First-principles data

Crystal  Space group  System  Functional  Remark  Highest-frequency Γ mode without LO–TO splitting [1/cm]  lab value
CuAl₂ (copper dialuminide)  #139  constrained to the RuAl₂ lattice  PET-OMat-S (machine-learned potential)  without LO-TO splitting  374  -
GaSb₃Se₄Te₂  -  free-standing 2D crystal, +6% in-plane biaxial strain  DFT (PBE)  without LO-TO splitting  209  -
AuPd  #166  -  PET-MAD-S 1.6 (machine-learned potential)  without LO-TO splitting  188  -
Ag₃Pd₃Sn₂  #25  -  PET-OMat-S (machine-learned potential)  without LO-TO splitting  177  -
CoGe₂Pd  #4  -  SevenNet-l3i5 (machine-learned potential)  without LO-TO splitting  257  -
WS₂ (tungsten disulphide)  #194  biaxially strained by +2% in the (0001) plane  PET-OMat-S+D3(BJ) (machine-learned potential)  without LO-TO splitting  430  WS2 (P63/mmc): highest zone-centre phonon = 438 cm⁻¹ (at 300 K, by infrared reflectance, on a pressed pellet)
Al₂InS₆Sc  #146  -  DFT (PBEsol)  without LO-TO splitting  363  -
InN₃Sc₂  #139  -  PET-OMat-S (machine-learned potential)  without LO-TO splitting  559  -
Sc2YAlO6  R3  -  MACE-MPA-0 (machine-learned potential)  without LO-TO splitting  649  -
Ta6GaAl  Pm-3  -  PET-OMat-S (machine-learned potential)  without LO-TO splitting  282  -
Li2PbSn  P4/mmm  +1.5% uniaxial strain along [110]  vdW-DF-cx  without LO-TO splitting  314  -
CdMgSe₂  #160  -  DFT (PBEsol)  without LO-TO splitting  278  -
AlGa₃  #139  pressure: 4 GPa  DFT-LDA  without LO-TO splitting  224  -
CoNiSi4  P4/mmm  at 6 GPa  DFT (PBEsol)  without LO-TO splitting  455  -
Al₂NP  #156  biaxially strained by +1% in the (0001) plane, cell otherwise fixed  DFT (PBEsol)  without LO-TO splitting  635  -
CaF2  Fm-3m  -  r²SCAN+rVV10  without LO-TO splitting  334  highest zone-centre phonon = 323 cm⁻¹ (fluorite, single crystal, 300 K, Raman spectroscopy)